According to PBEsol, CoPtZn₂ (Fm3̄m) has an elastic stiffness coefficient c44 of 108.6 GPa, a Poisson's ratio (Voigt–Reuss–Hill average) of 0.352, a speed of sound (longitudinal, polycrystalline) of 4.716 km/s, a speed of sound (shear waves, polycrystal) of 2.256 km/s and a Debye characteristic temperature from elastic data of 323.9 K.

At the SevenNet-l3i5 (machine-learned potential) level, BaCaPt₂Ga₂ (P3̄m1) shows an elastic stiffness coefficient c44 of 14.17 GPa, a Poisson's ratio (Voigt–Reuss–Hill average) of 0.384, a speed of sound (longitudinal, polycrystalline) of 3.072 km/s, a speed of sound (shear waves, polycrystal) of 1.331 km/s and a Debye characteristic temperature from elastic data of 154.5 K.

According to PBEsol, L12 Fe₃Ge has an elastic stiffness coefficient c44 of 118.4 GPa, a largest local magnetic moment (spin contribution) of 2.103 Bohr magnetons, a Poisson's ratio (Voigt–Reuss–Hill average) of 0.342, a speed of sound (longitudinal, polycrystalline) of 6.015 km/s, a speed of sound (shear waves, polycrystal) of 2.945 km/s and a Debye characteristic temperature from elastic data of 434.5 K. In experiments on Fe3Ge (Pm-3m), the ordered moment is 2.2 μB (for Fe, by magnetisation measurements).

According to EAM (force field), Ta8Pt (I4/mmm) has an elastic stiffness coefficient c44 of 81.64 GPa, a Poisson's ratio (Voigt–Reuss–Hill average) of 0.350, a speed of sound (longitudinal, polycrystalline) of 4.035 km/s, a speed of sound (shear waves, polycrystal) of 1.938 km/s and a Debye characteristic temperature from elastic data of 248.0 K.

At the PET-MAD-S 1.6 (machine-learned potential) level, TiNb₂Ge₂ (P4/mbm) shows an elastic stiffness coefficient c44 of 103.3 GPa, a Poisson's ratio (Voigt–Reuss–Hill average) of 0.243, a speed of sound (longitudinal, polycrystalline) of 5.897 km/s, a speed of sound (shear waves, polycrystal) of 3.436 km/s and a Debye characteristic temperature from elastic data of 446.2 K.

At the PET-OMat-S (machine-learned potential) level, Zr2PdAl3 (P63/mmc) shows an elastic stiffness coefficient c44 of 75.56 GPa, a Poisson's ratio (Voigt–Reuss–Hill average) of 0.240, a speed of sound (longitudinal, polycrystalline) of 6.110 km/s, a speed of sound (shear waves, polycrystal) of 3.574 km/s and a Debye characteristic temperature from elastic data of 454.6 K.

According to PET-OMat-S (machine-learned potential), HfZr₂TiN₄ (P4mm) has an elastic stiffness coefficient c44 of 107.3 GPa, a Poisson's ratio (Voigt–Reuss–Hill average) of 0.265, a speed of sound (longitudinal, polycrystalline) of 7.119 km/s, a speed of sound (shear waves, polycrystal) of 4.027 km/s and a Debye characteristic temperature from elastic data of 591.0 K.

At the PET-OMat-S (machine-learned potential) level, Ta₇NbC₈ (R3̄m) shows an elastic stiffness coefficient c44 of 213.2 GPa and a Poisson's ratio (Voigt–Reuss–Hill average) of 0.266.

According to PBEsol, MnRhCoGe (F4̄3m) has an elastic stiffness coefficient c44 of 110.3 GPa, a largest local magnetic moment (spin contribution) of 3.338 Bohr magnetons and a Poisson's ratio (Voigt–Reuss–Hill average) of 0.338.

At the MACE-MPA-0 (machine-learned potential) level, NiAg6Zn (P4/mmm) shows an elastic stiffness coefficient c44 of 46.99 GPa, an ω_max(Γ) of the simulation cell of 163.0 1/cm, a Poisson's ratio (Voigt–Reuss–Hill average) of 0.347, a speed of sound (longitudinal, polycrystalline) of 3.635 km/s, a speed of sound (shear waves, polycrystal) of 1.760 km/s and a Debye characteristic temperature from elastic data of 230.5 K.

According to MACE-MPA-0 (machine-learned potential), V₇Si (I4/mmm) has an elastic stiffness coefficient c44 of 49.21 GPa, a Poisson's ratio (Voigt–Reuss–Hill average) of 0.376, a speed of sound (longitudinal, polycrystalline) of 6.428 km/s, a speed of sound (shear waves, polycrystal) of 2.870 km/s and a Debye characteristic temperature from elastic data of 409.4 K.

At the PET-OMAD-S (machine-learned potential) level, Hg2Zn3Se2Te3 (R3m) shows an elastic stiffness coefficient c44 of 16.07 GPa, a Poisson's ratio (Voigt–Reuss–Hill average) of 0.331, a speed of sound (longitudinal, polycrystalline) of 3.321 km/s, a speed of sound (shear waves, polycrystal) of 1.670 km/s and a Debye characteristic temperature from elastic data of 183.1 K.

At the MACE-MPA-0 (machine-learned potential) level, Zr3FeCo2Ga3 (P-62m) shows an elastic stiffness coefficient c44 of 77.22 GPa, an ω_max(Γ) of the simulation cell of 209.5 1/cm, a ΔE_mix vs. P6̄2m ZrCoGa and P6̄2m ZrFeGa of -3.276 meV per atom, a Poisson's ratio (Voigt–Reuss–Hill average) of 0.329, a speed of sound (longitudinal, polycrystalline) of 5.170 km/s and a speed of sound (shear waves, polycrystal) of 2.610 km/s.

At the MACE-MPA-0 (machine-learned potential) level, Ni2Zn2Ge (P-3m1) shows an elastic stiffness coefficient c44 of 51.69 GPa, a Poisson's ratio (Voigt–Reuss–Hill average) of 0.313, a speed of sound (longitudinal, polycrystalline) of 4.981 km/s, a speed of sound (shear waves, polycrystal) of 2.598 km/s and a Debye characteristic temperature from elastic data of 358.6 K.

At the PET-OMat-S (machine-learned potential) level, Ir₁₂Co₂Ni (I4/m) shows an elastic stiffness coefficient c44 of 212.6 GPa, an ω_max(Γ) of the simulation cell of 213.1 1/cm, a ΔE_mix vs. I4/m Ir₄Ni and I4/m Ir₄Co of -0.834 meV per atom, a Poisson's ratio (Voigt–Reuss–Hill average) of 0.249, a speed of sound (longitudinal, polycrystalline) of 5.173 km/s and a speed of sound (shear waves, polycrystal) of 2.990 km/s.

At the MACE-MPA-0 (machine-learned potential) level, Ca2PtAu (P4/mmm) shows an elastic stiffness coefficient c44 of 29.24 GPa, a Poisson's ratio (Voigt–Reuss–Hill average) of 0.309, a speed of sound (longitudinal, polycrystalline) of 3.197 km/s, a speed of sound (shear waves, polycrystal) of 1.680 km/s and a Debye characteristic temperature from elastic data of 197.8 K.